Experiment gives Cu2MnSnS4 (I-42m) an ordered moment of 4.28 μB (single crystal, for Mn, 2 K, single-crystal neutron diffraction). Within HISS, kesterite Cu2MnSnS4 (remark: not the ground state) is found to have a maximum spin magnetic moment on a single atom of 4.392 μB.

hexagonal YAgP in P-6m2 was studied in SevenNet-0 (machine-learned potential), where its second-order elastic constant C11 equals 118.8 GPa, its second-order elastic constant C12 equals 153.2 GPa, its second-order elastic constant C13 equals 66.31 GPa, its second-order elastic constant C33 equals 115.4 GPa and its second-order elastic constant C44 equals 18.44 GPa.

CuAlSnSe4 in I-4 (+2% biaxial strain in the (001) plane) was studied in DFT-HSE06 (remark: without LO-TO splitting), where its highest-frequency Γ mode without LO–TO splitting equals 347 cm⁻¹.

Within DFT-PBEsol, Ba2LaRuO6 in P-1 (remark: not the ground state; doubtful: the gap is so narrow that the bands may be crossed or inverted) is found to have a calculated bandgap of 0.11 eV.

Within WC, L12 TiPd3 (ε_[111] = +3%, uniaxial) (remark: doubtful: the average over energy may be far from the value at the Fermi level itself, and can even change the other way) is found to have a N(E) within ~0.2 eV of EF of 0.623 states/eV per atom and an average Fermi velocity of 1.984 10⁵ m/s.

monoclinic YSc2GaN4 in Pm (lattice fixed to that of YIn2GaN4) was studied in DFT-r2SCAN, where its calculated bandgap equals 2.50 eV.

Within LC-ωPBE, monoclinic AlGaPBi in Cc is found to have a volume per atom of 24.2 Å³ per atom.

Within DFT-r2SCAN, cubic Co4SnSi7 in P-43m is found to have an E_form of -0.27 eV/atom.

hexagonal KCdP in P63/mmc was studied in DFT-PBEsol, where its calculated Eg (direct) equals 0.328 eV.

MgLuAlO4 in Imma was studied in DFT-PBEsol, where its Debye temperature ΘD from the average sound velocity equals 526.6 K.

tetragonal Rb2MgCl4 in I4/mmm was studied in DFT-PBEsol, where its volume per atom equals 28.3 Å³ per atom.

monoclinic In2Ti2O7 in C2/m was studied in N12 (remark: doubtful), where its hole eff. mass (directional harmonic avg.) equals 1.553 m₀.